DFT results

CrRuTe (space group No. 63), 4 GPa | rVV10 | cell length a: 3.619 Å | b: 16.23 Å | c-axis length: 3.929 Å | volumetric mass density: 8.076 g cm⁻³ | nearest-neighbor distance averaged over all atoms: 2.508 Å | ⟨dNN⟩ (Ru site, 10-fold coordination): 2.650 Å
monoclinic AlNbO4 (space group C2/m) | HSE06 hybrid DFT | cell length a: 12.11 Å | b: 3.761 Å | c-axis length: 6.456 Å | volumetric mass density: 4.361 g cm⁻³ | nearest-neighbor distance averaged over all atoms: 1.854 Å | lattice parameter β (conventional cell): 107.7 °; vs measured: a = 12.156, b = 3.735, c = 6.489 Å (X-ray powder diffraction, on the paper's own axes)
Al₃GaS₄F₄ (space group No. 156) | HSE06+D3 | cell length a: 7.242 Å | c-axis length: 5.163 Å | volumetric mass density: 2.513 g cm⁻³ | nearest-neighbor distance averaged over all atoms: 1.879 Å
CuPtNi₂Al₂ (space group No. 38), -1.6% axial strain in the [001] direction | r2SCAN meta-GGA | cell length a: 3.632 Å | b: 3.757 Å | c-axis length: 10.92 Å | volumetric mass density: 9.582 g cm⁻³ | nearest-neighbor distance averaged over all atoms: 2.515 Å | shortest Cu–X distance (X in the first shell): 2.526 Å
boron phosphide (BP) (space group No. 194), -1.5% equibiaxial strain in (0001) | r2SCAN+rVV10 | cell length a: 3.151 Å | c-axis length: 7.899 Å | volumetric mass density: 2.043 g cm⁻³ | nearest-neighbor distance averaged over all atoms: 1.819 Å | shortest P–X distance (X in the first shell): 1.819 Å | longest P bond length in the first coordination shell: 1.819 Å; vs measured: unstrained BP (cubic, F-43m): density = 2.97 g/cm³
Hg₃Bi₂S₂Cl₈ (space group No. 12) | r2SCAN+D3(BJ) | cell length a: 13.03 Å | b: 7.427 Å | c-axis length: 9.290 Å | volumetric mass density: 5.681 g cm⁻³ | nearest-neighbor distance averaged over all atoms: 2.588 Å | lattice parameter β (conventional cell): 117.2 °; vs measured: a = 12.938, b = 7.383, c = 9.261 Å (on the paper's own axes); Hg3Bi2S2Cl8 (monoclinic): density = 5.744 g/cm³ (X-ray density)
L12 AuCu₃ | r2SCAN meta-GGA | cell length a: 3.737 Å | volumetric mass density: 12.33 g cm⁻³ | nearest-neighbor distance averaged over all atoms: 2.642 Å | shortest Cu–X distance (X in the first shell): 2.642 Å | longest Cu bond length in the first coordination shell: 2.642 Å; vs measured: a = 3.745 Å
ordered In₂.₅Ga₀.₅Te₄ (space group No. 82), 2 GPa | r2SCAN meta-GGA | cell length a: 9.945 Å | c-axis length: 8.820 Å | volumetric mass density: 6.338 g cm⁻³ | nearest-neighbor distance averaged over all atoms: 2.815 Å | shortest Te–X distance (X in the first shell): 2.696 Å | longest Te bond length in the first coordination shell: 3.180 Å
InSiS₃ (space group No. 162), +2% axial strain in the [11̄00] direction | HSE06+D3 | cell length a: 6.273 Å | c-axis length: 6.692 Å | volumetric mass density: 3.528 g cm⁻³ | nearest-neighbor distance averaged over all atoms: 2.234 Å | shortest Si–X distance (X in the first shell): 2.126 Å | longest Si bond length in the first coordination shell: 2.243 Å
V3S2Te4 (space group P3m1), no spin | rev-vdW-DF2 | cell length a: 3.415 Å | c-axis length: 19.88 Å | volumetric mass density: 6.016 g cm⁻³ | nearest-neighbor distance averaged over all atoms: 2.584 Å
Si3Ge4 (space group C2/m), at 4 GPa | r2SCAN meta-GGA | cell length a: 12.86 Å | b: 3.879 Å | c-axis length: 11.62 Å | volumetric mass density: 4.319 g cm⁻³ | nearest-neighbor distance averaged over all atoms: 2.357 Å | shortest Si–X distance (X in the first shell): 2.317 Å
YbMn2Ge2 (space group I4/mmm) | DFT (PBEsol) (remark: not the ground state) | cell length a: 3.883 Å | c-axis length: 10.69 Å | volumetric mass density: 8.825 g cm⁻³ | nearest-neighbor distance averaged over all atoms: 2.514 Å; vs measured: a = 4.043, c = 10.941 Å (diffraction)
CuAuAgIn (space group No. 25) | DFT (PBEsol) | cell length a: 4.535 Å | b: 5.912 Å | c-axis length: 4.954 Å | volumetric mass density: 12.09 g cm⁻³ | nearest-neighbor distance averaged over all atoms: 2.797 Å
Ta₂HfS₂Se₄ (space group No. 156), 3 GPa | r2SCAN+D3(BJ) | cell length a: 3.432 Å | c-axis length: 18.82 Å | volumetric mass density: 7.964 g cm⁻³ | nearest-neighbor distance averaged over all atoms: 2.563 Å | shortest Hf–X distance (X in the first shell): 2.521 Å | longest Hf bond length in the first coordination shell: 2.525 Å
Na₂InGaSe₄ (space group No. 82) | DFT (PBEsol) | cell length a: 6.720 Å | c-axis length: 9.913 Å | volumetric mass density: 4.054 g cm⁻³ | nearest-neighbor distance averaged over all atoms: 2.549 Å
D022 NbPd₃ (space group No. 139), -1.5% equibiaxial strain in (110) | r2SCAN meta-GGA | cell length a: 3.902 Å | c-axis length: 7.908 Å | volumetric mass density: 11.37 g cm⁻³ | nearest-neighbor distance averaged over all atoms: 2.720 Å | shortest Nb–X distance (X in the first shell): 2.720 Å | longest Nb bond length in the first coordination shell: 2.798 Å; vs measured: unstrained NbPd3 (I4/mmm): a = 3.87, c = 7.96 Å (diffraction)
Al2PAs (space group R-3m) | r2SCAN meta-GGA | cell length a: 3.941 Å | c-axis length: 40.00 Å | volumetric mass density: 2.960 g cm⁻³ | nearest-neighbor distance averaged over all atoms: 2.390 Å
Rb₂Al₂BiAsH₂ (space group No. 6) | HSE06 hybrid DFT | cell length a: 7.012 Å | b: 12.91 Å | c-axis length: 7.384 Å | volumetric mass density: 4.065 g cm⁻³ | nearest-neighbor distance averaged over all atoms: 2.178 Å | lattice parameter β (conventional cell): 110.5 °
PdAg₂Cu₃Sn₆ (space group No. 156), +1% axial strain in the [0001] direction | r2SCAN meta-GGA | cell length a: 4.177 Å | c-axis length: 16.23 Å | volumetric mass density: 8.295 g cm⁻³ | nearest-neighbor distance averaged over all atoms: 2.670 Å | shortest Pd–X distance (X in the first shell): 2.650 Å | longest Pd bond length in the first coordination shell: 2.855 Å
YIrAgAl₅ (space group No. 12), +2% axial strain in the [010] direction | r2SCAN meta-GGA | cell length a: 8.400 Å | b: 9.879 Å | c-axis length: 8.021 Å | volumetric mass density: 5.950 g cm⁻³ | nearest-neighbor distance averaged over all atoms: 2.582 Å | shortest Ag–X distance (X in the first shell): 2.541 Å
NbW₃S₇Se (space group No. 156), 4 GPa | rev-vdW-DF2 | cell length a: 3.184 Å | c-axis length: 23.80 Å | volumetric mass density: 7.534 g cm⁻³ | nearest-neighbor distance averaged over all atoms: 2.428 Å | shortest Nb–X distance (X in the first shell): 2.428 Å | longest Nb bond length in the first coordination shell: 2.565 Å
Ru₂CoNiSi₄ (space group No. 65) | r2SCAN meta-GGA | cell length a: 5.730 Å | b: 8.084 Å | c-axis length: 4.041 Å | volumetric mass density: 7.667 g cm⁻³ | nearest-neighbor distance averaged over all atoms: 2.462 Å | shortest Ni–X distance (X in the first shell): 2.459 Å
tetragonal Cu₃AsS₄, 6 GPa | r2SCAN meta-GGA | cell length a: 5.149 Å | c-axis length: 10.26 Å | volumetric mass density: 4.810 g cm⁻³ | nearest-neighbor distance averaged over all atoms: 2.222 Å | shortest S–X distance (X in the first shell): 2.217 Å | longest S bond length in the first coordination shell: 2.247 Å; vs measured: Cu3AsS4 (famatinite, I-42m) at ambient pressure: a = 5.29, c = 10.465 Å; Cu3AsS4 (luzonite, I-42m) at ambient pressure: density = 4.478 g/cm³ (X-ray density)
MoNi₉As₂ (space group No. 123), +3.6% equibiaxial strain in (110) | r2SCAN meta-GGA | cell length a: 3.574 Å | c-axis length: 11.21 Å | volumetric mass density: 8.993 g cm⁻³ | nearest-neighbor distance averaged over all atoms: 2.448 Å | shortest Ni–X distance (X in the first shell): 2.447 Å | longest Ni bond length in the first coordination shell: 2.682 Å
BaPdGa₆ (space group No. 123), +2% equibiaxial strain in (001) | r2SCAN meta-GGA | cell length a: 4.565 Å | c-axis length: 7.963 Å | volumetric mass density: 6.627 g cm⁻³ | nearest-neighbor distance averaged over all atoms: 2.715 Å | shortest Ga–X distance (X in the first shell): 2.570 Å | longest Ga bond length in the first coordination shell: 2.671 Å
D0c Pt₃Al | DFT (PBEsol) | cell length a: 5.450 Å | c-axis length: 7.817 Å | volumetric mass density: 17.52 g cm⁻³ | nearest-neighbor distance averaged over all atoms: 2.614 Å; vs measured: Pt3Al (phase not stated): density = 17.453 g/cm³ (X-ray)
Mg₂CdZnTe₄ (space group No. 8) | DFT (PBEsol) | cell length a: 16.62 Å | b: 4.478 Å | c-axis length: 7.773 Å | volumetric mass density: 4.777 g cm⁻³ | nearest-neighbor distance averaged over all atoms: 2.708 Å | lattice parameter β (conventional cell): 117.7 °
Na₂Al₂As₃ (space group No. 14), -1.2% equibiaxial strain in (010) | HSE06 hybrid DFT | cell length a: 12.96 Å | b: 6.762 Å | c-axis length: 14.30 Å | volumetric mass density: 3.441 g cm⁻³ | nearest-neighbor distance averaged over all atoms: 2.594 Å | shortest Al–X distance (X in the first shell): 2.448 Å; vs measured: Na2Al2As3 (P21/c): a = 13.114, b = 6.71, c = 14.448 Å (diffraction structure determination, on the paper's own axes)
AgAuNiSn (space group P3m1), at 2.5 GPa | r2SCAN meta-GGA | cell length a: 3.111 Å | c-axis length: 8.181 Å | volumetric mass density: 11.68 g cm⁻³ | nearest-neighbor distance averaged over all atoms: 2.632 Å | shortest Sn–X distance (X in the first shell): 2.514 Å | longest Sn bond length in the first coordination shell: 2.514 Å
Co2NiAl5 (space group R-3m), at 3 GPa | DFT (PBEsol) | cell length a: 2.685 Å | c-axis length: 50.81 Å | volumetric mass density: 4.893 g cm⁻³ | nearest-neighbor distance averaged over all atoms: 2.526 Å | shortest Co–X distance (X in the first shell): 2.424 Å | longest Co bond length in the first coordination shell: 2.685 Å
Heusler MnCo₂Si (space group No. 225), -2% equibiaxial strain in (111) | DFT (PBEsol) | cell length a: 5.511 Å | volumetric mass density: 7.978 g cm⁻³ | nearest-neighbor distance averaged over all atoms: 2.367 Å | shortest Mn–X distance (X in the first shell): 2.372 Å | longest Mn bond length in the first coordination shell: 2.430 Å | strain component in the direction normal to (111): 1.341 %; vs measured: unstrained MnCo2Si (L2_1, Fm-3m): a = 5.66 Å
Y3GeN (space group Pm-3m) | DFT (PBEsol) | cell length a: 4.659 Å | volumetric mass density: 5.802 g cm⁻³ | nearest-neighbor distance averaged over all atoms: 2.522 Å